When KInAt4 [I-42m] is calculated with DD-r2SCANH with spin-orbit coupling, the theoretical band gap is 2.87 eV.
We ran hybrid DFT (HSE06) on Be2GaPTe2 [P63mc] and found that its theoretical band gap is 1.89 eV.
We ran r2SCAN+U on Li2VOF4 [Cmcm] and found that its theoretical band gap is 0.98 eV.
We ran DD-r2SCANH with spin-orbit coupling on TlLaO2 [R-3m] and found that its theoretical band gap is 3.12 eV.
We ran hybrid DFT (HSE06) on Mg2CdAs2 [Cm] and found that its theoretical band gap is 0.80 eV.
When Sr2Sc2S5 [Cmcm] is calculated with hybrid DFT (HSE06), the theoretical band gap is 2.17 eV.
We ran hybrid DFT (HSE06) on KNaSnTe5 [I4/mcm] and found that its theoretical band gap is 0.82 eV.
When cubic perovskite CsYbF3 is calculated with hybrid DFT (HSE06), the theoretical band gap is 1.86 eV.
When Ba3Pd2O4Br2 [I4/mmm] is calculated with hybrid DFT (HSE06), the theoretical band gap is 0.51 eV.
When ilmenite-type TiSnO3 [R-3] is calculated with r2SCANh, the theoretical band gap is 2.12 eV. Experiment gives it a band gap of 1.82 eV (powder, diffuse reflectance).
When Na2ZnTiO4 [C2] is calculated with DFT (r2SCAN), the theoretical band gap is 3.98 eV.
When double perovskite Cs2AgGaBr6 [Fm-3m] is calculated with hybrid DFT (HSE06), the theoretical band gap is 1.05 eV.